With G₀W₀@r²SCAN, we obtain for hexagonal BaBeSiO4 in P6_3, hexagonal (start: r²SCAN) a lowest direct QP gap from one-shot GW starting from r2SCAN of 7.60 eV and an energy of the minimum direct gap above Eg in r²SCAN-based G₀W₀ of 0.14 eV. Calculations on cubic SrHfO3 (start: r²SCAN) with G₀W₀@r²SCAN yield a lowest direct QP gap from one-shot GW starting from r2SCAN of 6.37 eV and an energy of the minimum direct gap above Eg in r²SCAN-based G₀W₀ of 0.32 eV. Experiment gives SrHfO3 (Pnma) a band gap of 6.1 eV (film, spectroscopic ellipsometry). Calculations on Er2MgSe4 in Fd-3m with G₀W₀@r²SCAN (remark: 4f levels left out) yield a lowest direct QP gap from one-shot GW starting from r2SCAN of 3.06 eV and an energy of the minimum direct gap above Eg in r²SCAN-based G₀W₀ of 0.00 eV. Calculations on orthorhombic GeP2 in Pnma, orthorhombic (start: r²SCAN) with G₀W₀@r²SCAN yield a lowest direct QP gap from one-shot GW starting from r2SCAN of 2.12 eV and an energy of the minimum direct gap above Eg in r²SCAN-based G₀W₀ of 0.00 eV. With G₀W₀@r²SCAN, we obtain for B3 BeTe (start: r²SCAN) a lowest direct QP gap from one-shot GW starting from r2SCAN of 5.07 eV and an energy of the minimum direct gap above Eg in r²SCAN-based G₀W₀ of 1.81 eV. In the lab, BeTe (F-43m) shows a smallest direct gap of 4.1 eV (298 K). With G₀W₀@r²SCAN, we obtain for trigonal Tl2S in P31m, trigonal (start: r²SCAN) a lowest direct QP gap from one-shot GW starting from r2SCAN of 1.75 eV and an energy of the minimum direct gap above Eg in r²SCAN-based G₀W₀ of 0.24 eV. As measured, Tl2S (R-3) has a band gap of 1.0 eV (approximate). Calculations on Na2AuP in Cmcm (start: r²SCAN) with G₀W₀@r²SCAN yield a lowest direct QP gap from one-shot GW starting from r2SCAN of 1.00 eV and an energy of the minimum direct gap above Eg in r²SCAN-based G₀W₀ of 0.04 eV. With G₀W₀@r²SCAN, we obtain for rhombohedral LiF in R3m, rhombohedral (start: r²SCAN) a lowest direct QP gap from one-shot GW starting from r2SCAN of 14.68 eV and an energy of the minimum direct gap above Eg in r²SCAN-based G₀W₀ of 0.00 eV. Experimentally, LiF (Fm-3m) has a band gap of 13.6 eV (direct). Calculations on Rb2SiI6 in Fm-3m (start: r²SCAN) with G₀W₀@r²SCAN yield a lowest direct QP gap from one-shot GW starting from r2SCAN of 1.63 eV and an energy of the minimum direct gap above Eg in r²SCAN-based G₀W₀ of 0.00 eV. Calculations on orthorhombic SrCaPb in Pnma, orthorhombic (start: r²SCAN) with G₀W₀@r²SCAN yield a lowest direct QP gap from one-shot GW starting from r2SCAN of 0.81 eV and an energy of the minimum direct gap above Eg in r²SCAN-based G₀W₀ of 0.00 eV. Calculations on monoclinic InSe (start: r²SCAN) with G₀W₀@r²SCAN yield a lowest direct QP gap from one-shot GW starting from r2SCAN of 1.77 eV and an energy of the minimum direct gap above Eg in r²SCAN-based G₀W₀ of 0.42 eV. When InSe (rhombohedral, R3m) is measured, the smallest direct gap is 1.35 eV. Calculations on MgSiAs2 in Pna21 with G₀W₀@r²SCAN yield a lowest direct QP gap from one-shot GW starting from r2SCAN of 2.62 eV and an energy of the minimum direct gap above Eg in r²SCAN-based G₀W₀ of 0.21 eV. Experiment gives MgSiAs2 (I-42d) an optical gap of 1.83 eV (at an unstated temperature). Calculations on cubic CsIF6 in Fm-3m, cubic with G₀W₀@r²SCAN yield a lowest direct QP gap from one-shot GW starting from r2SCAN of 8.23 eV and an energy of the minimum direct gap above Eg in r²SCAN-based G₀W₀ of 0.00 eV. With G₀W₀@r²SCAN, we obtain for cubic Ca2NH in Fd-3m, cubic a lowest direct QP gap from one-shot GW starting from r2SCAN of 2.91 eV and an energy of the minimum direct gap above Eg in r²SCAN-based G₀W₀ of 0.03 eV. Calculations on orthorhombic K2AuP in Cmcm, orthorhombic with G₀W₀@r²SCAN yield a lowest direct QP gap from one-shot GW starting from r2SCAN of 1.86 eV and an energy of the minimum direct gap above Eg in r²SCAN-based G₀W₀ of 0.02 eV. Calculations on monoclinic RuPSe in P2_1/c, monoclinic with G₀W₀@r²SCAN yield a lowest direct QP gap from one-shot GW starting from r2SCAN of 1.85 eV and an energy of the minimum direct gap above Eg in r²SCAN-based G₀W₀ of 0.15 eV. Calculations on rhombohedral RbLuMg2Se4 in R-3m, rhombohedral with G₀W₀@r²SCAN yield a lowest direct QP gap from one-shot GW starting from r2SCAN of 4.02 eV and an energy of the minimum direct gap above Eg in r²SCAN-based G₀W₀ of 0.03 eV. Calculations on cubic SnO in P2_13, cubic (start: r²SCAN) with G₀W₀@r²SCAN yield a lowest direct QP gap from one-shot GW starting from r2SCAN of 3.23 eV and an energy of the minimum direct gap above Eg in r²SCAN-based G₀W₀ of 0.05 eV. Experiment gives SnO (P4/nmm) a smallest direct gap of 2.5 eV. With G₀W₀@r²SCAN, we obtain for rhombohedral LuAlCl6 in R3, rhombohedral (start: r²SCAN) a lowest direct QP gap from one-shot GW starting from r2SCAN of 7.98 eV and an energy of the minimum direct gap above Eg in r²SCAN-based G₀W₀ of 0.05 eV. With G₀W₀@r²SCAN, we obtain for orthorhombic SiO2 in Ama2, orthorhombic a lowest direct QP gap from one-shot GW starting from r2SCAN of 9.68 eV and an energy of the minimum direct gap above Eg in r²SCAN-based G₀W₀ of 0.00 eV. Experiment gives SiO2 (P42/mnm) an optical gap of 8.75 eV (single crystal, 290 K, optical absorption threshold). Calculations on tetragonal NbI4Br in I4, tetragonal (start: r²SCAN) with G₀W₀@r²SCAN yield a lowest direct QP gap from one-shot GW starting from r2SCAN of 2.06 eV and an energy of the minimum direct gap above Eg in r²SCAN-based G₀W₀ of 0.09 eV. Calculations on K2PbO3 in Cmc21 (start: r²SCAN) with G₀W₀@r²SCAN yield a lowest direct QP gap from one-shot GW starting from r2SCAN of 3.36 eV and an energy of the minimum direct gap above Eg in r²SCAN-based G₀W₀ of 0.02 eV. With G₀W₀@r²SCAN, we obtain for monoclinic Pr2OSe2 in P2_1/c, monoclinic (remark: 4f levels left out) a lowest direct QP gap from one-shot GW starting from r2SCAN of 3.57 eV and an energy of the minimum direct gap above Eg in r²SCAN-based G₀W₀ of 0.07 eV. Calculations on rhombohedral YOF (start: r²SCAN) with G₀W₀@r²SCAN yield a lowest direct QP gap from one-shot GW starting from r2SCAN of 7.56 eV and an energy of the minimum direct gap above Eg in r²SCAN-based G₀W₀ of 0.00 eV. In the lab, YOF (R-3m) shows a band gap of 7.2 eV (powder). With G₀W₀@r²SCAN, we obtain for Tl3VSe4 in I-43m (start: r²SCAN) a lowest direct QP gap from one-shot GW starting from r2SCAN of 2.57 eV and an energy of the minimum direct gap above Eg in r²SCAN-based G₀W₀ of 0.05 eV. With G₀W₀@r²SCAN, we obtain for RbTl4Br5 in P4/mmm (start: r²SCAN) a lowest direct QP gap from one-shot GW starting from r2SCAN of 3.67 eV and an energy of the minimum direct gap above Eg in r²SCAN-based G₀W₀ of 0.03 eV. Calculations on NaPS3 in Cc with G₀W₀@r²SCAN yield a lowest direct QP gap from one-shot GW starting from r2SCAN of 4.61 eV and an energy of the minimum direct gap above Eg in r²SCAN-based G₀W₀ of 0.28 eV. With G₀W₀@r²SCAN, we obtain for orthorhombic BiHgO2Br in Pbcn, orthorhombic (start: r²SCAN) a lowest direct QP gap from one-shot GW starting from r2SCAN of 3.21 eV and an energy of the minimum direct gap above Eg in r²SCAN-based G₀W₀ of 0.13 eV. With G₀W₀@r²SCAN, we obtain for alpha-Sr3(PO4)2 in R-3m a lowest direct QP gap from one-shot GW starting from r2SCAN of 8.95 eV and an energy of the minimum direct gap above Eg in r²SCAN-based G₀W₀ of 0.16 eV. With G₀W₀@r²SCAN, we obtain for orthorhombic RbAu in Pnma, orthorhombic (start: r²SCAN) a lowest direct QP gap from one-shot GW starting from r2SCAN of 1.32 eV and an energy of the minimum direct gap above Eg in r²SCAN-based G₀W₀ of 0.01 eV. Calculations on rhombohedral KLaO2 in R-3m, rhombohedral (start: r²SCAN) with G₀W₀@r²SCAN yield a lowest direct QP gap from one-shot GW starting from r2SCAN of 5.85 eV and an energy of the minimum direct gap above Eg in r²SCAN-based G₀W₀ of 0.00 eV. Calculations on cubic Rb2SiF6 in Fm-3m, cubic with G₀W₀@r²SCAN yield a lowest direct QP gap from one-shot GW starting from r2SCAN of 12.70 eV and an energy of the minimum direct gap above Eg in r²SCAN-based G₀W₀ of 0.00 eV.